Computed values

We ran r2SCAN+U on monoclinic NiO(OH) (nickel oxyhydroxide) in P2$_{1}$/c and found that its maximum local moment m$_{max}$ is 1.12 μB, its spontaneous magnetization is 0.39 T, its magnitude of the spin polarisation P at the Fermi energy is 100 % and its energy of the lowest non-ferromagnetic order relative to the ferromagnetic state is 43 meV per magnetic atom.

When tetragonal Gd$_{2}$Pd$_{2}$Tl in P4/mbm is calculated with r²SCAN, the maximum local moment m$_{max}$ is 7.07 μB, the spontaneous magnetization is 0.00 T, the magnitude of the spin polarisation P at the Fermi energy is 0.0 % and the energy of the lowest non-ferromagnetic order relative to the ferromagnetic state is -7.4 meV per magnetic atom.

We ran r²SCAN on CeFe10Si2 in C2/m and found that its maximum local moment m$_{max}$ is 2.80 μB, its spontaneous magnetization is 1.62 T and its magnitude of the spin polarisation P at the Fermi energy is 28 %.

When CeAu6Sb in Fm-3m is calculated with r²SCAN, the maximum local moment m$_{max}$ is 1.02 μB and the spontaneous magnetization is 0.00 T.

When cubic Cr$_{4}$S$_{8}$Si in F-43m is calculated with r²SCAN, the maximum local moment m$_{max}$ is 2.72 μB, the spontaneous magnetization is 0.00 T and the energy of the lowest non-ferromagnetic order relative to the ferromagnetic state is -14 meV per magnetic atom.

When monoclinic AgCoLa$_{2}$O$_{6}$ in P2$_{1}$/c is calculated with GGA-PBE, the maximum local moment m$_{max}$ is 1.01 μB, the spontaneous magnetization is 0.18 T, the magnitude of the spin polarisation P at the Fermi energy is 99 % and the energy of the lowest non-ferromagnetic order relative to the ferromagnetic state is 41 meV per magnetic atom.

We ran HSE on cubic perovskite CsF$_{3}$V and found that its maximum local moment m$_{max}$ is 2.34 μB, its spontaneous magnetization is 0.00 T and its energy of the lowest non-ferromagnetic order relative to the ferromagnetic state is -24 meV per magnetic atom.

When trigonal Cl$_{6}$FeIr in P-31m is calculated with r2SCAN+U+rVV10, the maximum local moment m$_{max}$ is 3.99 μB, the spontaneous magnetization is 0.00 T and the energy of the lowest non-ferromagnetic order relative to the ferromagnetic state is -5 meV per magnetic atom.

We ran r²SCAN on monoclinic CrCsN$_{2}$Na in C2/m and found that its maximum local moment m$_{max}$ is 1.14 μB, its spontaneous magnetization is 0.00 T and its energy of the lowest non-ferromagnetic order relative to the ferromagnetic state is -121 meV per magnetic atom.

When tetragonal GdSiTi in P4/nmm is calculated with r2SCAN+rVV10, the maximum local moment m$_{max}$ is 7.31 μB, the spontaneous magnetization is 0.00 T, the magnitude of the spin polarisation P at the Fermi energy is 0.0 % and the energy of the lowest non-ferromagnetic order relative to the ferromagnetic state is -15 meV per magnetic atom.

We ran r²SCAN on orthorhombic BN$_{4}$U$_{4}$ in Cmcm and found that its maximum local moment m$_{max}$ is 1.56 μB, its spontaneous magnetization is 0.00 T, its magnitude of the spin polarisation P at the Fermi energy is 0.0 % and its energy of the lowest non-ferromagnetic order relative to the ferromagnetic state is -7 meV per magnetic atom.

When Sc2Zr3Co13 in P3m1 is calculated with LDA (remark: the magnetic order is undecided), the maximum local moment m$_{max}$ is 1.53 μB, the spontaneous magnetization is 0.00 T, the magnitude of the spin polarisation P at the Fermi energy is 0.0 % and the energy of the lowest non-ferromagnetic order relative to the ferromagnetic state is -1 meV per magnetic atom.

We ran r2SCAN+rVV10 on EuH2S2 in P-3m1 and found that its maximum local moment m$_{max}$ is 6.84 μB, its spontaneous magnetization is 0.80 T and its energy of the lowest non-ferromagnetic order relative to the ferromagnetic state is 0.0 meV per magnetic atom.

We ran r2SCAN+U on Mg2MnO3 in P-3m1 and found that its maximum local moment m$_{max}$ is 4.25 μB, its spontaneous magnetization is 0.00 T and its energy of the lowest non-ferromagnetic order relative to the ferromagnetic state is -46.4 meV per magnetic atom.

When triclinic F$_{7}$NiRh in P-1 is calculated with r2SCAN+U, the maximum local moment m$_{max}$ is 1.65 μB, the spontaneous magnetization is 0.00 T and the energy of the lowest non-ferromagnetic order relative to the ferromagnetic state is -9.1 meV per magnetic atom.

We ran r²SCAN on La7Pt4As6 in R-3m (remark: the magnetic order is undecided) and found that its maximum local moment m$_{max}$ is 0.13 μB, its spontaneous magnetization is 0.01 T, its magnitude of the spin polarisation P at the Fermi energy is 10 % and its energy of the lowest non-ferromagnetic order relative to the ferromagnetic state is 2 meV per magnetic atom.

We ran r²SCAN on AcMnAsO in P4/nmm and found that its maximum local moment m$_{max}$ is 3.98 μB, its spontaneous magnetization is 0.00 T and its energy of the lowest non-ferromagnetic order relative to the ferromagnetic state is -451 meV per magnetic atom.

When LiSr2RuO6 in I4/m is calculated with GGA-PBE, the maximum local moment m$_{max}$ is 0.39 μB, the spontaneous magnetization is 0.08 T, the magnitude of the spin polarisation P at the Fermi energy is 64 % and the energy of the lowest non-ferromagnetic order relative to the ferromagnetic state is 4 meV per magnetic atom.

We ran r2SCAN+U on orthorhombic MnO$_{3}$Tc in Pnma and found that its maximum local moment m$_{max}$ is 4.17 μB, its spontaneous magnetization is 0.00 T and its energy of the lowest non-ferromagnetic order relative to the ferromagnetic state is -152 meV per magnetic atom.

We ran r2SCAN+U on CsTlMnO3 in P21/m and found that its maximum local moment m$_{max}$ is 2.57 μB, its spontaneous magnetization is 0.00 T and its energy of the lowest non-ferromagnetic order relative to the ferromagnetic state is -78 meV per magnetic atom.

Experimentally, Y2NiMnO6 (P21/c) has an ordered moment of 3.12 μB (for Mn, 10 K, neutron powder diffraction) and a saturation moment per atom of 0.497 μB (polycrystal, 5 K, magnetization up to 5 T). We ran r2SCAN+U on double perovskite YNMO and found that its maximum local moment m$_{max}$ is 2.71 μB, its spontaneous magnetization is 0.54 T and its energy of the lowest non-ferromagnetic order relative to the ferromagnetic state is 13 meV per magnetic atom.

When Co2GeO4 (Fd-3m) is measured, the ordered moment is 3.2 μB (cubic, for Co, 4.2 K). We ran GGA-PBE on Co2GeO4 in Fd-3m and found that its maximum local moment m$_{max}$ is 2.52 μB, its spontaneous magnetization is 0.96 T, its magnitude of the spin polarisation P at the Fermi energy is 100 % and its energy of the lowest non-ferromagnetic order relative to the ferromagnetic state is 28 meV per magnetic atom.

When KTcO(PO4) in Cm is calculated with r²SCAN, the maximum local moment m$_{max}$ is 1.10 μB, the spontaneous magnetization is 0.00 T and the energy of the lowest non-ferromagnetic order relative to the ferromagnetic state is -124 meV per magnetic atom.

We ran r²SCAN on Mn3Sb2As in Cmcm and found that its maximum local moment m$_{max}$ is 3.82 μB, its spontaneous magnetization is 1.07 T, its magnitude of the spin polarisation P at the Fermi energy is 8 % and its energy of the lowest non-ferromagnetic order relative to the ferromagnetic state is 10 meV per magnetic atom.

When triclinic Co$_{3}$H$_{4}$O$_{10}$Pt$_{2}$ in P-1 is calculated with r²SCAN, the maximum local moment m$_{max}$ is 2.53 μB, the spontaneous magnetization is 0.00 T and the energy of the lowest non-ferromagnetic order relative to the ferromagnetic state is -2 meV per magnetic atom.

We ran r²SCAN on cubic Cl$_{3}$Mn$_{2}$ in F-43m and found that its maximum local moment m$_{max}$ is 4.21 μB, its spontaneous magnetization is 0.00 T and its energy of the lowest non-ferromagnetic order relative to the ferromagnetic state is -92.3 meV per magnetic atom.

We ran r2SCAN+rVV10 on orthorhombic FeNbO$_{4}$ (iron(III) niobate) in P2$_{1}$2$_{1}$2 and found that its maximum local moment m$_{max}$ is 3.75 μB, its spontaneous magnetization is 0.00 T and its energy of the lowest non-ferromagnetic order relative to the ferromagnetic state is -199.4 meV per magnetic atom.

We ran PBE+U on MnSnF4 in I41md and found that its maximum local moment m$_{max}$ is 4.29 μB, its spontaneous magnetization is 0.00 T and its energy of the lowest non-ferromagnetic order relative to the ferromagnetic state is -6 meV per magnetic atom.

We ran r2SCAN+rVV10 on monoclinic B$_{3}$Co$_{2}$Ta$_{3}$Te in C2/m and found that its maximum local moment m$_{max}$ is 1.37 μB, its spontaneous magnetization is 0.00 T, its magnitude of the spin polarisation P at the Fermi energy is 0.0 % and its energy of the lowest non-ferromagnetic order relative to the ferromagnetic state is -6 meV per magnetic atom.

When orthorhombic Co$_{2}$O$_{10}$Sr$_{7}$ in Imm2 is calculated with r²SCAN (remark: the magnetic order is undecided), the maximum local moment m$_{max}$ is 2.16 μB, the spontaneous magnetization is 0.20 T, the magnitude of the spin polarisation P at the Fermi energy is 65 % and the energy of the lowest non-ferromagnetic order relative to the ferromagnetic state is 0.0 meV per magnetic atom.

When rhombohedral F$_{6}$FeSc in R-3 is calculated with r2SCAN+U, the maximum local moment m$_{max}$ is 4.12 μB, the spontaneous magnetization is 0.00 T and the energy of the lowest non-ferromagnetic order relative to the ferromagnetic state is -2 meV per magnetic atom.

We ran r²SCAN on Mn2GeO4 in Pnma and found that its maximum local moment m$_{max}$ is 4.21 μB, its spontaneous magnetization is 0.00 T and its energy of the lowest non-ferromagnetic order relative to the ferromagnetic state is -37 meV per magnetic atom.